Crystal	Space group	System	Theory	Remark	Result	expt.
Ba2HfPbO6	P4/mmm	+1% (001) biaxial strain	DFT-PBE	-	atomic volume 15.8 Å3/atom	-
TaW3S4Se4	P3m1	-	GFN1-xTB (tight binding)	-	density of states within about 0.4 eV of the Fermi energy 0.264 states/eV per atom	-
InGaAl2O6	R3	-1.6% (0001) biaxial strain	DFT (LDA)	-	electron effective mass 0.29 m0	-
strontium hafnate	P4/mbm	under uniaxial strain of +1.5% in the [110] direction	CHGNet 0.3.0+D3(BJ) (machine-learned potential)	-	atomic volume 13.8 Å3/atom	-
MgSnO2	P3m1	-	DFT-PBEsol	-	ΔHf -1.71 eV per atom	-
Sc4AlN5	Immm	-	DFT-PBEsol	-	atomic volume 10.6 Å3/atom	-
iron(II) chromate	-	2D slab	DFT-PBEsol	-	density of states within about 0.2 eV of the Fermi energy 1.075 states/eV per atom; near-EF spin polarization -21.57 %; max. atomic spin moment ms 1.944 μB	-
lutetium tantalate	P-4m2	-	DFT (LDA)	without LO-TO splitting	top zone-centre optical mode 691 cm-1	-
ZrAlN2	P-3m1	-	DFT-PBE	-	ΔHf -1.12 eV per atom	-
hcp iridium	P6_3/mmc	-3% (0001) biaxial strain	MEAM (force field)	without LO-TO splitting	top zone-centre optical mode 278 cm-1	-
tetragonal thallium monosulfide	I4/mcm	using the TlSe cell parameters	PET-OMat-S (machine-learned potential)	without LO-TO splitting	top zone-centre optical mode 275 cm-1	-
YScGaN3	Imm2	-	optB88-vdW	-	electron effective mass 0.38 m0	-
InGaNAs	R3m	-	vdW-DF	-	ΔHf 0.11 eV per atom	-
Sb2S3	-	sheet	DFT-HSE06	-	computed band-gap energy 1.08 eV	-
CdZnSSe	Pmm2	under uniaxial strain of +3.6% in the [010] direction	CHGNet 0.3.0 (machine-learned potential)	-	atomic volume 24.9 Å3/atom	-
SiGe3	P-6m2	under uniaxial strain of -1% in the [1-100] direction	B3PW91	-	computed band-gap energy 1.07 eV	-
EuCa	P4/mmm	-	SevenNet-0 (machine-learned potential)	not the ground state	atomic volume 43.1 Å3/atom	-
Zn3SSeTe	P3m1	-	DFT-PBEsol	-	lowest Γ-point phonon frequency excluding acoustic modes (imaginary reported as negative) 30.10 cm-1	-
MgZn2O3	P3m1	+3% (10-10) biaxial strain	HSE06@PBE	-	computed minimum direct band gap 2.792 eV	MgZn2O3 (alloy, P63mc): band gap 3.99 eV (film, optical transmission)
InGaAlSb3	P3m1	under uniaxial strain of +2.25% in the [1-100] direction	PW91	-	elastic strain energy 3.217 meV per atom; uniaxial tensile stress (negative in compression) 1.433 GPa	-
BaTiO3	Amm2	+4.5% uniaxial strain along [100], other dimensions held	GW (G₀W₀@PBE)	-	computed band-gap energy 3.87 eV	BaTiO3 (P4mm): band gap 3.3 eV (n-type)
MgAl2HfO6	I-42m	-	DFT-PBEsol	-	hole effective mass mh* harmonically averaged over directions 1.074 m0	-
Fe3SO6	R3	P = 5 GPa	DFT-PBEsol	-	density of states within about 0.2 eV of the Fermi energy 0.701 states/eV per atom; near-EF spin polarization -64.85 %; max. atomic spin moment ms 3.487 μB	-
NiCu2Sn	P-6m2	-	PET-OMat-S (machine-learned potential)	-	ΔHf 0.27 eV per atom	NiCu2Sn (alloy, Fm-3m): formation enthalpy -56.39 kJ/mol, or -0.1461 eV/atom (298 K, tin solution drop calorimetry)
cubic lanthanum cobaltite	-	P = 10 GPa	WC	doubtful	magnetization M 0.25 Bohr magnetons per atom	LaCoO3 (phase not stated): saturation moment per atom 0.14 μB (epitaxial film under tensile strain)
Al6Te2Se3S	Cm	-	r²SCAN+D3(BJ)	-	crystallographic density Dx 3.531 g/cm3; average nearest-neighbor distance ⟨dNN⟩ 2.449 Å; lattice parameter a 19.80 Å; unit cell dimension b 3.826 Å; lattice parameter c 9.729 Å; lattice angle β of the conventional cell 118.9 °	-
NaCaAsO4	Pnma	-	DFT-r2SCAN	doubtful: it includes the strain energy of another functional's geometry	ΔHf -2.29 eV per atom	-
Sr2HfPbO6	Fm-3m	-	DFT-PBE	-	lowest Γ-point phonon frequency excluding acoustic modes (imaginary reported as negative) -184.1 cm-1	-
NiSi2	Fm-3m	+1% uniaxial strain along [111]	PET-OMAD-S (machine-learned potential)	-	lowest Γ-point phonon frequency excluding acoustic modes (imaginary reported as negative) 304.1 cm-1	-
SrPbH4	P4/nmm	-	vdW-DF-C09	-	atomic volume 14.4 Å3/atom	-
B2 ruthenium aluminide	-	+2.4% (001) biaxial strain	DFT-PBE	without LO-TO splitting	top zone-centre optical mode 296 cm-1	-
Mn3Co2PtGe6	Cmmm	-	DFT-PBEsol	-	atomic volume 14.6 Å3/atom	-